Q: What does Stillinger-Weber (force field) give for HgZnS$_{2}$ (P3m1)?
A: The shear modulus (VRH average) is 28.10 GPa, the modulus of elasticity (Hill average) is 76.10 GPa, the elastic modulus C$_{11}$ is 130.3 GPa, the elastic modulus C$_{12}$ is 67.38 GPa, the elastic modulus C$_{13}$ is 63.95 GPa and the elastic modulus C$_{33}$ is 130.1 GPa.

Task: estimate the MACE-MPA-0 (machine-learned potential) result for TiPtSi$_{2}$ (P4/mmm) (constrained to the TiNiSi$_{2}$ lattice).
Answer: shear modulus (VRH average) 75.58 GPa, modulus of elasticity (Hill average) 212.6 GPa, elastic modulus C$_{11}$ 429.4 GPa, elastic modulus C$_{12}$ 365.8 GPa, elastic modulus C$_{13}$ 335.4 GPa and elastic modulus C$_{33}$ 471.1 GPa

Q: What does Stillinger-Weber (force field) give for Cd$_{2}$Zn$_{2}$SSe$_{3}$ (Pm)?
A: The shear modulus (VRH average) is 34.13 GPa, the modulus of elasticity (Hill average) is 87.15 GPa, the ν (Hill average) is 0.277, the polycrystalline longitudinal sound velocity is 4.563 km/s, the v$_{t}$ (polycrystal) is 2.536 km/s and the Debye temperature derived from elastic moduli is 289.8 K.

Q: What does MACE-MPA-0 (machine-learned potential) give for Mg$_{6}$GeZnSe$_{8}$ (C2/m)?
A: The shear modulus (VRH average) is 38.54 GPa, the modulus of elasticity (Hill average) is 95.94 GPa, the ν (Hill average) is 0.245, the polycrystalline longitudinal sound velocity is 5.023 km/s, the v$_{t}$ (polycrystal) is 2.921 km/s and the Debye temperature derived from elastic moduli is 349.5 K.

Q: What does PBEsol give for YSc$_{4}$N$_{5}$ (I4/m) (remark: doubtful)?
A: The shear modulus (VRH average) is 152.1 GPa, the modulus of elasticity (Hill average) is 364.1 GPa, the elastic modulus C$_{11}$ is 404.8 GPa, the elastic modulus C$_{12}$ is 99.69 GPa, the elastic modulus C$_{13}$ is 99.30 GPa and the elastic modulus C$_{33}$ is 393.9 GPa.

Q: What does MACE-MPA-0 (machine-learned potential) give for AuGaSeTe (P4/mmm)?
A: The shear modulus (VRH average) is 19.68 GPa, the modulus of elasticity (Hill average) is 52.29 GPa, the ν (Hill average) is 0.328, the polycrystalline longitudinal sound velocity is 3.043 km/s, the v$_{t}$ (polycrystal) is 1.539 km/s and the Debye temperature derived from elastic moduli is 179.0 K.

When unstrained InP (F-43m) is measured, the shear modulus is 33 GPa and the Young's modulus is 89 GPa.
Q: What does PBE give for InP (P6$_{3}$mc) (constrained to the InAs lattice)?
A: The shear modulus (VRH average) is 27.80 GPa, the modulus of elasticity (Hill average) is 64.98 GPa, the elastic modulus C$_{11}$ is 72.63 GPa, the elastic modulus C$_{12}$ is 16.58 GPa, the elastic modulus C$_{13}$ is 8.70 GPa and the elastic modulus C$_{33}$ is 80.88 GPa.

Task: estimate the MACE-MPA-0 (machine-learned potential) result for IrNi$_{3}$SiGe$_{3}$ (Pm).
Answer: shear modulus (VRH average) 60.91 GPa, modulus of elasticity (Hill average) 159.7 GPa, ν (Hill average) 0.311, polycrystalline longitudinal sound velocity 4.924 km/s, v$_{t}$ (polycrystal) 2.579 km/s and Debye temperature derived from elastic moduli 357.0 K

In experiments on PbZrO3 (Pm-3m), the C44 is 71.3 GPa (cubic perovskite, single crystal, paraelectric phase, about 151 K above the antiferroelectric transition, Brillouin light scattering).
Task: estimate the PBE result for cubic PbZrO$_{3}$ (Pm$\bar{3}$m).
Answer: shear modulus (VRH average) 77.92 GPa, modulus of elasticity (Hill average) 200.5 GPa, elastic modulus C$_{12}$ 87.31 GPa, elastic modulus C$_{44}$ 64.29 GPa and v$_{t}$ (polycrystal) 3.154 km/s

Task: estimate the PBE+D3(BJ) result for c-TiS$_{2}$.
Answer: shear modulus (VRH average) 33.95 GPa, modulus of elasticity (Hill average) 84.72 GPa, elastic modulus C$_{11}$ 88.00 GPa, elastic modulus C$_{12}$ 39.93 GPa, elastic modulus C$_{44}$ 42.79 GPa and ν (Hill average) 0.248

Q: What does PET-MAD-S 1.6+D3(BJ) (machine-learned potential) give for Hf$_{3}$ZrS$_{6}$Se$_{2}$ (Pm)?
A: The shear modulus (VRH average) is 23.21 GPa and the modulus of elasticity (Hill average) is 57.13 GPa.

Experiment gives ScAlO3 (perovskite, Pnma) a shear modulus of 140 GPa (isotropic aggregate value).
Task: estimate the MACE-MPA-0 (machine-learned potential) result for ScAlO$_{3}$ (R3m).
Answer: shear modulus (VRH average) 96.53 GPa, modulus of elasticity (Hill average) 248.1 GPa, elastic modulus C$_{11}$ 314.4 GPa, elastic modulus C$_{12}$ 141.0 GPa, elastic modulus C$_{13}$ 136.4 GPa and elastic modulus C$_{33}$ 279.8 GPa

As measured, Ni (Fm-3m) has a shear modulus of 80 GPa, a Young's modulus of 210 GPa (fcc), a C11 of 250 GPa (single crystal, 298 K, demagnetised), a C12 of 155 GPa (single crystal, mean of published measurements) and a C44 of 125 GPa (single crystal, 300 K).
Task: estimate the SevenNet-0 (machine-learned potential) result for Ni (Fm$\bar{3}$m).
Answer: shear modulus (VRH average) 83.35 GPa, modulus of elasticity (Hill average) 222.6 GPa, elastic modulus C$_{11}$ 292.4 GPa, elastic modulus C$_{12}$ 191.7 GPa and elastic modulus C$_{44}$ 116.9 GPa

Task: estimate the MACE-MPA-0 (machine-learned potential) result for PtCu$_{5}$ (C2/m).
Answer: shear modulus (VRH average) 51.01 GPa and modulus of elasticity (Hill average) 137.4 GPa

Task: estimate the MACE-MPA-0 (machine-learned potential) result for TiWCo6 (P4/mmm).
Answer: shear modulus (VRH average) 126.5 GPa, modulus of elasticity (Hill average) 318.3 GPa, elastic modulus C$_{11}$ 349.3 GPa, elastic modulus C$_{12}$ 159.4 GPa, elastic modulus C$_{13}$ 156.6 GPa and elastic modulus C$_{33}$ 332.9 GPa

Task: estimate the PET-OMat-S (machine-learned potential) result for Li4GeSiTe6 (Cm).
Answer: shear modulus (VRH average) 10.65 GPa, modulus of elasticity (Hill average) 27.50 GPa, ν (Hill average) 0.291, polycrystalline longitudinal sound velocity 3.003 km/s, v$_{t}$ (polycrystal) 1.629 km/s and Debye temperature derived from elastic moduli 172.6 K